PBE gives GeSi2N4 (Pm) a theoretical VBM–CBM gap of 3.48 eV.
PBE predicts that Ge5Si9 (R3m) (ε_biax = -3% in the (10-10) plane) has an E_strain of 22.76 meV atom⁻¹ and a mean biaxial stress (tension positive) of -5.842 GPa.
PBEsol predicts that SrZrO3 (Cmcm) (-2.25% biaxial strain in the (001) plane) has an E_strain of 12.41 meV atom⁻¹ and a mean biaxial stress (tension positive) of -6.160 GPa.
In experiments on unstrained CaGa4O7 (C2/c), the volume is 13.36 Å³/atom (diffraction). PBE gives CaGa4O7 (C2/c) (-1% uniaxial strain along [001]) a mean atomic volume of 14.0 Å³ per atom.
PBE+U gives Mg3MnSi2O8 (P21/c) a maximum local spin moment of 4.620 μB.
WC predicts that rock-salt SrTe (Fm-3m) (+1.5% biaxial strain in the (001) plane) has a directionally averaged hole effective mass (harmonic mean) of 0.336 m_e.
rVV10 gives Ge2SSe (P2_1/c) a formation energy per atom of -0.34 eV per atom.
PBEsol gives Hf3TiO8 (I-42m) a formation energy per atom of -3.52 eV per atom.
optB88-vdW gives SnCdO2 (P4mm) a directionally averaged hole effective mass (harmonic mean) of 0.799 m_e.
PBE predicts that Fe7Ni (C2/m) ((001) in-plane biaxial strain of +2%, no out-of-plane cell relaxation) has a magnetic moment of 2.15 μ_B/atom.
MACE-MPA-0 (machine-learned potential) predicts that Li2CoSe2 (P-4m2) (remark: not the ground state) has a formation energy per atom of -0.68 eV per atom.
MACE-MPA-0 (machine-learned potential) predicts that MgZrTa2O8 (P2) (remark: without LO-TO splitting) has a highest optical phonon frequency at Γ of 810 cm⁻¹.